DFT results

Task: estimate the LDA result for SnPbSe2 [P4/mmm].
Answer: cell volume per atom 26.3 Å3/atom

Q: What does r²SCAN give for the (110) surface of chalcopyrite CuInSe2 [I-42d] (4.1 Å film)?
A: The electron affinity (EA) is 4.00 eV.
When CuInSe2 (I-42d) is measured, the electron affinity is 4.58 eV.

Q: What does PET-OMat-S (machine-learned potential) give for a neutral Mg vacancy in Mg [Fm-3m] (36-atom cell, from the pure elements)?
A: The energy of formation is 0.75 eV.
As measured, Mg (P63/mmc) has a vacancy formation energy of 0.89 eV (single-vacancy assignment uncertain).

Task: estimate the r²SCAN result for neutral Co(Ni) in CoNi [R-3m] (32-atom cell).
Answer: density of states within about 0.4 eV of the Fermi energy 0.986 states/eV per atom, near-E_F spin polarization -75.62 %, net spin magnetization integrated over the cell 41.62 Bohr magnetons and largest atomic spin magnetic moment 1.940 Bohr magnetons

Task: estimate the GGA-PBEsol result for a neutral S vacancy (next to 1 Mo, 1 Re and 1 W) in a sheet of ReMoW2S8 (36-atom cell).
Answer: density of states within about 0.4 eV of the Fermi energy 0.224 states/eV per atom

Task: estimate the TPSS result for the tetragonal ZnF2(110) surface (6.8 Å film).
Answer: valence band maximum below the vacuum level 8.39 eV

Task: estimate the HSEsol result for a sheet of GeSb2Se2Te2 [R3m] (1 layer) (remark: doubtful).
Answer: computed bandgap energy 0.27 eV

Q: What does GGA-PBEsol give for melilite-type La2Si3N4O3?
A: The lattice parameter along the a axis is 7.768 Å and the c-axis lattice parameter is 5.101 Å.
Experiment gives it a = 7.89, c = 5.11 Å.

Task: estimate the LDA result for a sheet of Sn2SbS2I3 [Cmc21] (1 layer).
Answer: valence band maximum below the vacuum level 5.45 eV

Task: estimate the LDA result for TiSnSe4 [C2/m].
Answer: density of states within about 0.2 eV of the Fermi energy 0.371 states/eV per atom

Task: estimate the GGA-PBEsol result for BaSrBi [I4/mmm] (remark: without LO-TO splitting).
Answer: highest phonon wavenumber at q = 0 (without LO–TO splitting) 111 cm⁻¹

Q: What does PET-OMAD-S (machine-learned potential) give for the (10-10) surface of wurtzite InP [P63mc] (14.6 Å film)?
A: The E_surf is 0.61 J m-2.
Experiment gives InP (F-43m) a surface energy of 0.86 J/m² ((110) face, fracture surface energy).

Task: estimate the HSEsol result for the ScInN2(11-20) surface [R-3m] (9.9 Å film).
Answer: computed bandgap energy 1.29 eV

Task: estimate the LDA result for the θ-Al2O3(001) surface [C2/m] (10.9 Å film).
Answer: computed smallest direct gap 2.767 eV
In the lab, bulk Al2O3 (sapphire, R-3c) shows a band gap of 8.86 eV (perpendicular orientation).

Task: estimate the PBE+D3(BJ) result for a sheet of Hf2TiSe6 [R-3] (2 layers) (remark: doubtful).
Answer: density of states within about 0.2 eV of the Fermi energy 0.103 states/eV per atom

Task: estimate the SevenNet-l3i5 (machine-learned potential) result for Fe2TeS3 [Pm].
Answer: cell volume per atom 15.5 Å3/atom

Task: estimate the GGA-PBEsol result for Zn3HgS4 [P-43m].
Answer: theoretical density 5.273 g/cm³, average nearest-neighbour interatomic distance 2.357 Å, lattice parameter along the a axis 5.488 Å, average distance from Zn to its 4 nearest neighbors 2.335 Å and average distance from Hg to its 4 nearest neighbors 2.512 Å

Task: estimate the r²SCAN+rVV10 result for As(S) (site 2 of 3) in Hf4S7Se [P3m1] (1 in 21) (remark: doubtful: the moment doesn't fit the electron count, so bands are partly filled on this k-mesh).
Answer: net spin magnetization integrated over the cell 0.777 Bohr magnetons and largest atomic spin magnetic moment 0.155 Bohr magnetons

Q: What does HSE06 give for the chalcopyrite CuBS2(110) surface (7.0 Å film)?
A: The computed smallest direct gap is 2.624 eV.
Measurements on bulk CuBS2 (I-42d) find a band gap of 3.61 eV (powder, UV-Vis diffuse reflectance).

Q: What does rev-vdW-DF2 give for a sheet of brucite-type H2MnO2 (3 layers) (remark: not the ground state)?
A: The largest atomic spin magnetic moment is 4.500 Bohr magnetons.

Q: What does GGA-PBE give for Br(S) (next to 3 Ga and 1 Li) in LiGaS2 [R3m] (25% Br) (remark: doubtful: the moment doesn't fit the electron count, so bands are partly filled on this k-mesh)?
A: The computed HOMO-LUMO energy gap ΔE_HL is 0.000 eV.

Q: What does PW91 give for the (010) surface of Ru2PAs [Pmn21] (5.6 Å film)?
A: The WF is 4.60 eV.

Q: What does GGA-PBEsol give for I substituting for S in a sheet of GeSSe (1 in 12)?
A: The lattice parameter along the a axis is 3.507 Å, the thickness between the outermost atoms is 3.579 Å, the mean distance between the dopant and its 3 nearest neighbours is 2.978 Å and the relative change in area per atom is 1.402 %.

Task: estimate the MACE-MPA-0+D3(BJ) (machine-learned potential) result for the ZnSiN2(11-20) surface [P3m1] (9.2 Å film).
Answer: E_surf 1.39 J m-2

Task: estimate the GGA-PBEsol result for Fe(Co) (site 3 of 3) in MnCo4Ni3 [P-4m2] (6.25% Fe).
Answer: lattice parameter along the a axis 3.509 Å, c-axis lattice parameter 6.903 Å, mean distance between the dopant and its 12 nearest neighbours 2.453 Å and change in average atomic volume 0.158 %

Q: What does PW91 give for a sheet of Mo3Te5Se (remark: doubtful)?
A: The electron affinity (EA) is 3.60 eV.

Task: estimate the GGA-PBEsol result for HfTiV2O8 [Cm].
Answer: formation energy per atom -2.82 eV/atom

Q: What does PBE0@PBE give for K4HgAs2 [R-3m]?
A: The computed bandgap energy is 2.02 eV.

Q: What does GGA-PBEsol give for TaSiC2 [P63mc]?
A: The density of states within about 0.4 eV of the Fermi energy is 0.338 states/eV per atom.

Q: What does rVV10 give for the 3C-SiC(110) surface [F-43m] (12.3 Å film, hydrogen-capped)?
A: The electron affinity (EA) is 3.25 eV.

Task: estimate the GGA-PBE result for the (001) surface of Ti3Sn [Cmcm] (4.7 Å film).
Answer: density of states within about 0.2 eV of the Fermi energy 1.935 states/eV per atom

Task: estimate the GGA-PBE result for Ag.
Answer: cell volume per atom 17.8 Å3/atom
Measurements on it find a volume of 17.05 Å³/atom (293 K, diffraction).